{"compound": "rock-salt FLi", "system": "+1% equibiaxial strain in (111)", "method": "PBE0@PBE", "theoretical VBM–CBM gap [eV]": 12.1, "observed": "unstrained FLi (Fm-3m): optical gap 12.6 eV (lowest exciton)"}